DFT results

Q: What does GFN1-xTB (tight binding) give for TiWS3Se [P3m1]?
A: The second-order elastic constant C33 is 91.47 GPa and the second-order elastic constant C44 is 3.45 GPa.

Q: What does GGA-PBE give for FeMoLa2Ge2 [P-4m2]?
A: The electronic DOS in a window of about ±0.2 eV centered on the Fermi energy is 1.031 states/eV per atom, the spin polarization near the Fermi level is -20.62 % and the max. atomic spin moment ms is 2.354 μB.

Q: What does GGA-PBE give for SmPtSi3 [I4mm] (-0.5% biaxial strain in the (001) plane)?
A: The magnetic moment is 1.13 μ_B/atom.

Q: What does GGA-PBE give for Ca2ScNbO6 [P4/mmm] (on the lattice of Sr2ScNbO6)?
A: The computed lowest direct bandgap is 1.555 eV.

Q: What does PBE+D3(BJ) give for PtTiS2Se2 [P3m1]?
A: The electronic DOS in a window of about ±0.4 eV centered on the Fermi energy is 0.225 states/eV per atom.

Q: What does SevenNet-l3i5 (machine-learned potential) give for GeSi3O8 [C2/m] (+0.75% equibiaxial strain in (100))?
A: The total energy per atom referenced to zero strain is 1.509 meV per atom and the mean biaxial stress (tension positive) is 3.829 GPa.

Q: What does PET-MAD-S 1.6 (machine-learned potential) give for rutile tin dioxide (+1.2% equibiaxial strain in (110)) (remark: without LO-TO splitting)?
A: The highest phonon wavenumber at q = 0 (without LO–TO splitting) is 741 cm-1.
In experiments on unstrained SnO2 (rutile, P42/mnm), the highest zone-centre phonon is 782 cm⁻¹ (single crystal, B2g).

Q: What does GGA-PBE give for hexagonal Ni2In [P63/mmc] (at 6 GPa) (remark: doubtful: the average over energy may be far from the value at the Fermi level itself, and can even change the other way)?
A: The electronic DOS in a window of about ±0.2 eV centered on the Fermi energy is 0.628 states/eV per atom.

Q: What does r²SCAN give for SnSi11 [C222]?
A: The atomic volume is 16.3 Å^3/atom.

Q: What does r²SCAN give for Ni2PtCoSi4 [Pm] (+2.4% equibiaxial strain in (001))?
A: The atomic volume is 13.0 Å^3/atom.

Q: What does GGA-PBE give for SnMg2GeO6 [R3] (sheared by +0.75% between the [0001] and [11-20] axes)?
A: The average nearest-neighbor distance is 1.976 Å, the minimum distance from O to its nearest neighbors is 1.897 Å and the longest O–neighbour distance in the first coordination sphere is 2.266 Å.

Q: What does r²SCAN give for InBAl2Sb4 [Pm] (remark: doubtful: the gap is so narrow that the bands may be inverted)?
A: The conduction-band effective mass is 0.21 m0.

Q: What does rSCAN give for FeTiBi2O6 [Amm2]?
A: The max. atomic spin moment ms is 3.501 μB.

Task: estimate the GGA-PBE result for WCS [C2/m].
Answer: heat of formation 0.28 eV atom⁻¹

Q: What does LDA give for cobalt chloride [P-3m1] (in the CoBr2 lattice)?
A: The computed band gap is 0.00 eV.
Measurements on unstrained CoCl2 (R-3m) find an optical gap of 3.35 eV (single crystal, charge-transfer absorption edge).

Q: What does PET-OMat-S (machine-learned potential) give for Rh2La3 [R-3]?
A: The atomic volume is 26.8 Å^3/atom.

Task: estimate the GGA-PBE result for chromium dihydride [Fm-3m] (remark: not the ground state; doubtful).
Answer: magnetic moment 0.33 μ_B/atom

Task: estimate the GGA-PBE result for monoclinic indium germanate (uniaxial strain ∥ [100]: +0.8%).
Answer: atomic volume 13.5 Å^3/atom
When unstrained In2Ge2O7 (C2/m) is measured, the volume is 12.54 Å³/atom (diffraction).

Q: What does GGA-PBEsol give for Al3Ag5Sb4 [Pmm2]?
A: The atomic volume is 20.6 Å^3/atom.

Q: What does HSE06 give for cubic barium titanate [Pm-3m] (-1.6% equibiaxial strain in (001))?
A: The computed band gap is 3.08 eV.
Experiment gives unstrained BaTiO3 (Pm-3m) a band gap of 3.41 eV (thermal gap from high-temperature equilibrium conductivity (above 600 C), conductivity minimum vs PO2).

Task: estimate the MACE-MPA-0 (machine-learned potential) result for Nb2CuCo [P4/mmm] (-2% uniaxial strain along [110]).
Answer: total energy per atom referenced to zero strain 1.455 meV per atom and uniaxial stress (tension positive) -1.508 GPa

Q: What does revPBE give for TaLi2PO6 [R3]?
A: The heat of formation is -2.09 eV atom⁻¹.

Q: What does GGA-PBEsol give for TaPb2ScO6 [Pmm2] (+1% equibiaxial strain in (001))?
A: The atomic volume is 13.7 Å^3/atom.

Task: estimate the PET-MAD-S 1.6 (machine-learned potential) result for CdZnSeTe [P3m1] (-4.5% uniaxial strain along [1-100], other dimensions held).
Answer: total energy per atom referenced to zero strain 14.08 meV per atom and uniaxial stress (tension positive) -3.532 GPa

Task: estimate the LAK result for NiCoPd2Ge2Si2 [Pm].
Answer: electronic DOS in a window of about ±0.2 eV centered on the Fermi energy 0.260 states/eV per atom

Q: What does GGA-PBEsol give for AlLaPbO4 [I4mm]?
A: The εs is 48.1.

Task: estimate the revPBE result for beta-GaNi.
Answer: electronic DOS in a window of about ±0.2 eV centered on the Fermi energy 0.462 states/eV per atom and Fermi velocity averaged over the Fermi surface 6.928 10⁵ m/s

Task: estimate the HSE06@PBE result for In2Ga3N5 [C2].
Answer: computed lowest direct bandgap 1.735 eV
Experimentally, In2Ga3N5 (alloy, P63mc) has a band gap of 2.05 eV (film, optical transmission).

Task: estimate the HSE06@PBE result for TeMoO6 [P4mm].
Answer: computed lowest direct bandgap 3.049 eV

Task: estimate the GGA-PBEsol result for AlSc2YN4 [C2] ((100) plane strained biaxially by +1.5%, remaining dimensions unchanged) (remark: doubtful: the gap is so narrow that the bands may be inverted).
Answer: conduction-band effective mass 0.21 m0

Task: estimate the r²SCAN result for TlIn3SbBi3 [Amm2] (-1.5% equibiaxial strain in (001)) (remark: doubtful).
Answer: electronic DOS in a window of about ±0.2 eV centered on the Fermi energy 0.288 states/eV per atom

Task: estimate the GGA-PBEsol result for CoMnK2F6 [P4/mmm] (uniaxial strain ∥ [100]: +0.8%) (remark: not the ground state).
Answer: atomic volume 13.8 Å^3/atom